## MgCdZn3S5 (R3m), -2% uniaxial strain along [1-100]
MACE-MPA-0 (machine-learned potential) results
atomic volume: 21.8 A^3/atom

## Ni₃Cu₂ (R3̄m), at 8 GPa
HISS results
remark: doubtful
atomic volume: 11.2 A^3/atom

## SrHfPd₂Al (I4̄m2)
MS1 results
atomic volume: 21.7 A^3/atom

## Mg₃BN₃ (magnesium boron nitride) (P4/mmm), +1% biaxial strain in the (001) plane
PET-OMat-S (machine-learned potential) results
atomic volume: 11.1 A^3/atom
experimental value: unstrained Mg3BN3 (P63/mmc): volume 12.46 Å³/atom (diffraction)

## WCu₅ (P6̄2m)
hybrid DFT (HSE06) results
atomic volume: 12.5 A^3/atom

## TlTeS (P1), +1.5% biaxial strain in the (001) plane
MS1 results
atomic volume: 33.3 A^3/atom

## SrMg2Au (Cmcm)
vdW-DF-C09 results
atomic volume: 25.2 A^3/atom

## Ru₂Ni₄AlGe₅ (I4/mmm)
hybrid DFT (HSE06) results
atomic volume: 12.6 A^3/atom

## FrBe₂BO₃F₂ (R32), -2% biaxial strain in the (0001) plane
BEEF-vdW results
atomic volume: 14.5 A^3/atom

## Ti6AuAs2 (P-62m)
DFT (PBEsol) results
atomic volume: 16.1 A^3/atom

## Hf2SnS4Te2 (Cm)
r2SCAN+D3(BJ) results
atomic volume: 27.1 A^3/atom

## ordered NbTaSi₀.₂₅Ge₀.₇₅ (Amm2)
HSE03 results
atomic volume: 17.0 A^3/atom